{"formula": "tetragonal BaCu2Se2", "sg": "I4/mmm, no. 139", "case": "-1% (001) biaxial strain", "xc": "DFT (r2SCAN)", "volume per atom [Å³ per atom]": 21, "measured": "unstrained BaCu2Se2 (I4/mmm): volume = 21.52 Å³/atom (diffraction)"}
{"formula": "B2 ScAg", "xc": "DFT (PBEsol)", "remark": "without LO-TO splitting", "top zone-centre optical mode [1/cm]": 168}
{"formula": "Na3As-type lithium phosphide", "case": "+2% biaxial (11-20) strain at constant perpendicular cell length", "xc": "HSEsol", "theoretical band gap [eV]": 1.3}
{"formula": "c-boron nitride", "case": "-2% [110] uniaxial strain", "xc": "GW (G0W0@PBE)", "theoretical band gap [eV]": 5.9, "measured": "unstrained BN (cubic, F-43m): band gap = 6.0 eV (uncertainty 0.5 eV, X-ray emission spectra)"}
{"formula": "hexagonal TiNbN2", "sg": "P-6m2, no. 187", "case": "fixed TiMoN2 cell", "xc": "DFT (PBEsol)", "phonon-limited in-plane resistivity ρ_ab at room temperature [μΩ-cm]": 22.55, "ρ_c (phonon-limited, 300 K) [μΩ-cm]": 41.24, "λ": 0.374, "electron mean free path (EMFP) at room temperature [nm]": 5.018}
{"formula": "α-germanium telluride", "sg": "R3m, no. 160", "case": "+1% (11-20) biaxial strain", "xc": "DFT-LDA", "minimum optical phonon frequency ω_min at the Γ point (imaginary modes negative) [1/cm]": 72.91}
{"formula": "rhombohedral Y2MgB6", "sg": "R-3m, no. 166", "xc": "PET-OMAD-S (machine-learned potential)", "G_H [GPa]": 130.5, "Young's modulus (Voigt–Reuss–Hill average) [GPa]": 303.5, "maximum zone-centre vibrational frequency of the computational cell [1/cm]": 683.2, "YB2–MgB2 mixing energy (P6/mmm endmembers as reference) [meV/atom]": 28.69, "Poisson's ratio ν_H in the Hill approximation": 0.163, "isotropic aggregate V_P [km/s]": 8.565}
{"formula": "B1 scandium arsenide", "case": "-1.2% (001) biaxial strain", "xc": "DFT (PBEsol)", "ρ(300 K) [μΩ-cm]": 13, "measured": "unstrained ScAs (Fm-3m): resistivity = 219 μΩ cm (powder, 300 K, four-lead)"}
{"formula": "trigonal MgBe2N2", "sg": "P-3m1, no. 164", "xc": "HSE06@PBE", "theoretical minimum vertical band gap [eV]": 6.516}
{"formula": "zinc-blende ZnS", "sg": "F-43m, no. 216", "case": "+1.5% (001) biaxial strain", "xc": "optB88-vdW", "volume per atom [Å³ per atom]": 20, "measured": "unstrained ZnS (F-43m): volume = 19.84 Å³/atom (diffraction)"}
{"formula": "tetragonal boron thiophosphate (BPS4)", "sg": "I-4, no. 82", "xc": "DFT (PBEsol)", "bulk modulus B_0 [GPa]": 39}
{"formula": "inverse perovskite lithium barium fluoride", "case": "at 4 GPa", "xc": "DFT (PBEsol)", "unit-cell edge length a [Å]": 3.896, "mass per unit volume [g cm⁻³]": 5.652, "average nearest-neighbor distance [Å]": 2.109, "minimum distance from F to its nearest neighbors [Å]": 1.948, "maximum distance from F to its first-shell neighbors [Å]": 1.948, "volume change [%]": -4.416, "measured": "LiBaF3 (cubic, Pm-3m) at ambient pressure: density = 5.237 g/cm³ (293 K, X-ray density); LiBaF3 (inverse cubic perovskite, Pm-3m) at ambient pressure: a = 3.996 Å (X-ray powder diffraction)"}
{"formula": "tetragonal Ca2ZnN2", "sg": "I4/mmm, no. 139", "case": "at 16 GPa", "xc": "DFT (PBE)", "volume per atom [Å³ per atom]": 14, "measured": "Ca2ZnN2 (I4/mmm) at ambient pressure: volume = 16.26 Å³/atom (diffraction)"}
{"formula": "cubic BaSnO3", "sg": "Pm-3m", "case": "at 5 GPa", "xc": "DFT (PBE)", "Poisson's ratio ν_H in the Hill approximation": 0.247, "isotropic aggregate V_P [km/s]": 6.407, "aggregate shear-wave velocity V_S [km/s]": 3.712, "θ_D from the mean sound velocity [K]": 507.8, "measured": "BaSnO3 (Pm-3m): transverse speed of sound = 3.81 km/s (at 95% of the theoretical density, at room temperature, by ultrasonic pulse-echo, on a sintered polycrystal); BaSnO3 (Pm-3m) at ambient pressure: Poisson's ratio = 0.221 (polycrystal, 95% dense, ultrasonic pulse-echo); BaSnO3 (cubic perovskite, Pm-3m) at ambient pressure: longitudinal speed of sound = 6.15 km/s; BaSnO3 (cubic, Pm-3m): Debye temperature = 497 K (single crystal, calorimetric, undoped, flux-grown, specific heat)"}
{"formula": "tetragonal InAlP2", "sg": "P-4m2, no. 115", "case": "-1.2% [100] uniaxial strain", "xc": "PET-OMat-S (machine-learned potential)", "volume per atom [Å³ per atom]": 23}
{"formula": "FeB-type titanium monosilicide", "xc": "DFT (PBEsol)", "DOS near E_F (about ±0.2 eV) [states/eV per atom]": 0.298}